crystal  symmetry  system  functional  remark  result  measured
RbNa₂Sc₃Se₆  Cm  -  PBEsol  doubtful  electron effective mass 0.77 m_e  -
InVSe₂  P6̄m2  +1.5% shear strain between [0001] and [1-100]  r2SCAN  without LO-TO splitting  highest zone-center phonon 378 cm-1  -
NaSr2LiCl6  R3  -  r2SCAN  -  lowest optical phonon at the zone centre (negative if imaginary) 79.14 cm⁻¹; mean electronic relative permittivity 2.576; long-wavelength refractive index (mean over directions) 1.605; birefringence (extraordinary less ordinary index) -0.008  -
BaCaS₂  R3̄m  -0.8% biaxial strain in the (0001) plane  r2SCAN  -  lowest optical phonon at the zone centre (negative if imaginary) 107.4 cm⁻¹  -
LaYAgZn  F4̄3m  -  PET-MAD-S 1.6 (machine-learned potential)  -  lowest optical phonon at the zone centre (negative if imaginary) 74.91 cm⁻¹  -
TiIn  P21/m  -  LDA  doubtful  mean Fermi velocity 2.223 10⁵ m/s  -
KLa₂F₇  Cmmm  -  LDA  -  computed smallest direct gap 5.799 eV  -
CuAlSe2  P3m1  -  LDA  -  volume 20.9 Å³/atom  CuAlSe2 (I-42d): volume = 21.54 Å³/atom (diffraction)